First-principles data

We ran r2SCAN+D3 on θ-Al13Fe4 (C2/m) and found that its compressional wave velocity vp is 7.52 km/s, its transverse sound velocity is 4.54 km/s and its ΘD is 619 K.
When Cs2CuCl4 (cesium tetrachlorocuprate(II)) (Pnma) is calculated with vdW-DF-cx, the compressional wave velocity vp is 2.37 km/s, the transverse sound velocity is 1.18 km/s and the ΘD is 122 K.
When α-niobium dioxide (I41/a) is calculated with BLYP, the compressional wave velocity vp is 7.40 km/s, the transverse sound velocity is 3.82 km/s and the ΘD is 550 K. When NbO2 (I41/a) is measured, the longitudinal speed of sound is 7.877 km/s (tetragonal, 298 K, Hill average from single-crystal constants, ultrasonic pulse), the transverse speed of sound is 4.069 km/s (tetragonal, 298 K, Hill average from single-crystal constants, ultrasonic pulse) and the Debye temperature is 597 K (from elastic constants, from low-temperature ultrasonic elastic constants).
We ran LAK on La2O2(SO4) (lanthanum oxysulfate) (C2/c) and found that its compressional wave velocity vp is 5.59 km/s, its transverse sound velocity is 2.79 km/s and its ΘD is 384 K. Experimentally, it has a Debye temperature of 360 K (powder, calorimetric, common value for Y, La and Eu compounds, +/-50 K, heat-pulse calorimetry).
When Ni2ZrSn (Fm-3m) is calculated with BEEF-vdW, the compressional wave velocity vp is 4.92 km/s, the transverse sound velocity is 2.36 km/s and the ΘD is 309 K. Experimentally, Ni2ZrSn (Fm-3m) has a Debye temperature of 318 K (Heusler).
When MgO (magnesia) is calculated with BLYP, the compressional wave velocity vp is 9.30 km/s, the transverse sound velocity is 5.74 km/s and the ΘD is 875 K. Measurements on it find a longitudinal speed of sound of 9.696 km/s (rock salt, 293 K, Hill average of single-crystal constants, resonance), a transverse speed of sound of 6.01 km/s (periclase, 298 K, isotropic average from elastic moduli) and a Debye temperature of 942 K (298 K, from elastic constants, sound velocities).
We ran vdW-DF2 on hcp Hf (P63/mmc) and found that its compressional wave velocity vp is 3.70 km/s, its transverse sound velocity is 2.02 km/s and its ΘD is 234 K. As measured, Hf (P63/mmc) has a longitudinal speed of sound of 3840 m/s, or 3.84 km/s (polycrystal), a transverse speed of sound of 2000 m/s (hcp) and a Debye temperature of 256 K (hcp).
We ran revPBE+D3 on BaMn2P2 (I4/mmm) and found that its compressional wave velocity vp is 5.34 km/s, its transverse sound velocity is 3.04 km/s and its ΘD is 381 K. When BaMn2P2 (I4/mmm) is measured, the Debye temperature is 348 K (ThCr2Si2-type tetragonal, single crystal, calorimetric, low-temperature heat capacity).
We ran DFT-PBEsol on alpha-scandium and found that its compressional wave velocity vp is 5.73 km/s, its transverse sound velocity is 3.31 km/s and its ΘD is 381 K. In experiments on Sc (P63/mmc), the longitudinal speed of sound is 5.57 km/s (polycrystal, transducer transit time), the transverse speed of sound is 3.07 km/s and the Debye temperature is 345.3 K.
When Ge (germanium) is calculated with revTPSS, the compressional wave velocity vp is 5.02 km/s, the transverse sound velocity is 3.05 km/s and the ΘD is 351 K. Measurements on Ge (Fd-3m) find a longitudinal speed of sound of 5.41 km/s, a transverse speed of sound of 3.26 km/s and a Debye temperature of 370 K (diamond).
When K4Si23 clathrate is calculated with rVV10, the compressional wave velocity vp is 7.47 km/s, the transverse sound velocity is 4.54 km/s and the ΘD is 543 K. In experiments on K4Si23 (Pm-3n), the Debye temperature is 577 K (type-I clathrate).
When fcc strontium is calculated with DFT-r2SCAN, the compressional wave velocity vp is 2.62 km/s, the transverse sound velocity is 1.32 km/s and the ΘD is 112 K. Measurements on it find a longitudinal speed of sound of 2.7 km/s, a transverse speed of sound of 1520 m/s and a Debye temperature of 147 K (compiled low-temperature limit).